Simulation summary

Formula & Space group & Functional & Result & observed \\
\hline
CdTlSbTe$_{3}$ & R3m, no. 160 & r²SCAN+rVV10 & calculated E$_{g}$^dir 0.74 eV & - \\
GdNa$_{3}$Br$_{6}$ & P2$_{1}$/c, no. 14 & r²SCAN+rVV10 & calculated E$_{g}$^dir 3.55 eV & - \\
Zr$_{2}$N$_{2}$Se & P-3m1, no. 164 & HSE & calculated E$_{g}$^dir 2.48 eV & - \\
WTl$_{4}$O$_{5}$ & Aea2, no. 41 & HSE & calculated E$_{g}$^dir 2.47 eV & - \\
BaHf(BO3)2 & R-3c & HSE & calculated E$_{g}$^dir 6.70 eV; density 5.49 g cm⁻³; energy relative to competing phases -35 meV per atom & - \\
VCsCl$_{6}$ & F-43m, no. 216 & HSE & calculated E$_{g}$^dir 2.05 eV & - \\
LaBS3 & Pna21 & HSEsol & calculated E$_{g}$^dir 3.38 eV; density 4.00 g cm⁻³ & band gap 2.9 eV (powder, diffuse reflectance) \\
GaCsSe$_{2}$ & C2/c, no. 15 & GGA-PBE & calculated E$_{g}$^dir 2.40 eV & - \\
La$_{2}$GeI$_{2}$ & P-3m1, no. 164 & HSE & calculated E$_{g}$^dir 0.74 eV & - \\
Al$_{2}$CuCl$_{7}$ & Cc, no. 9 & HSE & calculated E$_{g}$^dir 4.85 eV & - \\
BiPoCl & P3m1, no. 156 & HSE & calculated E$_{g}$^dir 1.34 eV & - \\
LuKSe$_{2}$ & R-3m, no. 166 & HSE & calculated E$_{g}$^dir 3.85 eV & - \\
LiAlSi2O6 & P1 & GGA-PBE & calculated E$_{g}$^dir 4.93 eV & - \\
LaTl$_{2}$ClF$_{4}$ & P4/mmm, no. 123 & r²SCANh & calculated E$_{g}$^dir 4.06 eV; density 6.56 g cm⁻³; energy relative to competing phases 18 meV per atom & - \\
La$_{2}$CsBr$_{5}$ & I4/mcm, no. 140 & HSE06+D3 & calculated E$_{g}$^dir 0.78 eV; density 5.33 g cm⁻³; energy relative to competing phases 45 meV per atom & - \\
tetragonal WCaSr$_{2}$O$_{6}$ & - & HSE & calculated E$_{g}$^dir 4.59 eV & WCaSr2O6 (double perovskite, P21/c): band gap 3.51 eV (powder, optical gap quoted from earlier work) \\
TlNiCl3 & Pm-3m & PBE0 & calculated E$_{g}$^dir 3.87 eV; density 5.35 g cm⁻³ & - \\
MgLa$_{2}$S$_{4}$ & Pnma, no. 62 & HSE & calculated E$_{g}$^dir 3.73 eV; density 3.61 g cm⁻³; energy relative to competing phases 55 meV per atom & - \\
Cu3ScS3 & R-3 & HSE & calculated E$_{g}$^dir 2.21 eV & Cu3ScS3 (trigonal, P-3): band gap 1.86 eV (thermal gap from conductivity) \\
ZnMgLi$_{2}$P$_{2}$ & R3m, no. 160 & HSE & calculated E$_{g}$^dir 2.51 eV; density 2.73 g cm⁻³; energy relative to competing phases 13 meV per atom & - \\
SnFeF$_{5}$ & P2$_{1}$, no. 4 & GGA-PBE & calculated E$_{g}$^dir 1.19 eV & - \\
Mo$_{2}$CsF$_{7}$ & P4/mmm, no. 123 & r²SCAN & calculated E$_{g}$^dir 2.52 eV & - \\
HfAg$_{2}$F$_{6}$ & P-3m1, no. 164 & HSE & calculated E$_{g}$^dir 4.49 eV; density 5.98 g cm⁻³; energy relative to competing phases 66 meV per atom & - \\
Rb$_3$KNa$_2$P$_2$ (rubidium potassium sodium phosphide) & P-4m2 & HSE & calculated E$_{g}$^dir 1.69 eV & - \\
Zr$_{6}$La$_{6}$CaF$_{44}$ & R3, no. 146 & PBE0 & calculated E$_{g}$^dir 9.40 eV; density 3.31 g cm⁻³ & - \\
Th$_{2}$O$_{3}$Se & P4/nmm, no. 129 & HSE & calculated E$_{g}$^dir 2.07 eV & - \\
EuGeF6 & R-3m & r²SCAN+rVV10 & calculated E$_{g}$^dir 0.42 eV & - \\
scheelite-type MoBaO$_{4}$ & I4$_{1}$/a, no. 88 & r²SCAN+rVV10 & calculated E$_{g}$^dir 4.49 eV & optical gap 4.3 eV (scheelite, powder, solid-state synthesis at 900 C, crystallite size 154 nm, UV-Vis absorption) \\
CsHg2I5 & R32 & HSE & calculated E$_{g}$^dir 2.05 eV & - \\
anhydrite-type NaClO$_{4}$ & - & HSE & calculated E$_{g}$^dir 8.23 eV & - \\
LiMgGaH6 & P42nm & HSE & calculated E$_{g}$^dir 3.18 eV & - \\
AuRbTe & P2$_{1}$3, no. 198 & HSE & calculated E$_{g}$^dir 1.47 eV & - \\